Simulation summary

Within PBEsol, monoclinic Br4HgInSnTl [Cm] is found to have a V/N of 31.1 Å3/atom.
hexagonal CdCuLa2Si2 [P-6m2] was studied in HSE06, where its V/N equals 23.3 Å3/atom.
tetragonal Ag2Cu2Te4Ti [I-42m] was studied in PBEsol, where its V/N equals 25.5 Å3/atom.
Within r²SCAN, rhombohedral CsSbTe2 [R3m] is found to have a V/N of 39.9 Å3/atom.
Within MACE-MPA-0+D3(BJ) (machine-learned potential), trigonal Al3Ga3S3SeTe2 [P31m] is found to have a V/N of 25.5 Å3/atom.
BaMgB2O5 [C2] was studied in r²SCAN, where its V/N equals 13.1 Å3/atom.
Within r²SCAN, NaCaMgInBr6 [R3] is found to have a V/N of 30.9 Å3/atom.
tetragonal Al2FeRh3 [P4/mmm] (+1.5% uniaxial strain along [100]) was studied in HISS, where its V/N equals 13.3 Å3/atom.
Within AM05, TaIrPtZn [I-4m2] is found to have a V/N of 14.7 Å3/atom.
Mg2GeO4 [Cmc21] was studied in PBEsol, where its V/N equals 9.4 Å3/atom. In experiments on Mg2GeO4 (Fd-3m), the volume is 10.01 Å³/atom (diffraction).
tetragonal GaMn2Ta [P4/mmm] was studied in PBEsol, where its V/N equals 13.0 Å3/atom.
InLa2Zn3Al4 [P-4m2] was studied in PBEsol, where its V/N equals 20.2 Å3/atom.
rhombohedral AuBaInZn [R3m] was studied in HSE12s, where its V/N equals 28.6 Å3/atom.
9R-BaO3Ru [R-3m] (+1.6% uniaxial strain along [0001]) was studied in r2SCAN+SOC, where its V/N equals 13.8 Å3/atom. When unstrained BaO3Ru (R-3m) is measured, the volume is 13.78 Å³/atom (diffraction).
Within SG4, tetragonal GeO8Ti2Zr [I-4] is found to have a V/N of 10.0 Å3/atom.
monoclinic AgMo [P2_1/m] was studied in r²SCAN, where its V/N equals 16.5 Å3/atom.
trigonal Pb2S2SeSn [P3m1] was studied in PET-OMat-S (machine-learned potential), where its V/N equals 27.4 Å3/atom.
Within r2SCAN+rVV10, hexagonal GeMn2 [P6_3/mmc] (+0.5% biaxial strain in the (0001) plane) is found to have a V/N of 13.7 Å3/atom.
tetragonal SbSc2 [P4/nmm] was studied in PET-MAD-S 1.6 (machine-learned potential), where its V/N equals 23.3 Å3/atom. As measured, it has a volume of 23.09 Å³/atom (293 K, diffraction).
Within HSE06, rock-salt PbSe is found to have a V/N of 29.4 Å3/atom. In the lab, PbSe (Fm-3m) shows a volume of 28.45 Å³/atom (120 K, diffraction).
hexagonal Ag3Cu2Zr3 [P-62m] was studied in HSEsol, where its V/N equals 17.8 Å3/atom.
monoclinic Co2Ni2Ru [C2/m] was studied in MACE-MPA-0 (machine-learned potential), where its V/N equals 11.8 Å3/atom.
Within PET-OMat-S (machine-learned potential), monoclinic Ba3Sb4Zn2 [C2/m] is found to have a V/N of 34.5 Å3/atom.
Within BEEF-vdW, Li2InCl3 [Immm] is found to have a V/N of 23.3 Å3/atom.
Rb2ZrBr6 [Fm-3m] was studied in PBEsol, where its V/N equals 33.3 Å3/atom.
tetragonal ordered NaCaAs0.5P0.5 [P-4m2] was studied in PET-OMAD-S (machine-learned potential), where its V/N equals 26.2 Å3/atom.
Within PET-MAD-S 1.6 (machine-learned potential), orthorhombic Ag3Al2Au3GaY3 [Imm2] is found to have a V/N of 19.7 Å3/atom.
PdAu4Sn [C2/m] was studied in LDA, where its V/N equals 17.1 Å3/atom.
Within PET-OMat-S (machine-learned potential), monoclinic ordered Hg0.5Cd0.5SnSe2 [C2/m] is found to have a V/N of 26.2 Å3/atom.
Within BEEF-vdW, cubic ordered Zn0.25Hg0.75Se [P-43m] is found to have a V/N of 29.8 Å3/atom.
Within PET-OMat-S+D3(BJ) (machine-learned potential), SbH [Ama2] is found to have a V/N of 19.4 Å3/atom.
Within rVV10, rhombohedral ordered In0.25Ga0.75Te0.5Se0.5 [R3m] is found to have a V/N of 29.7 Å3/atom.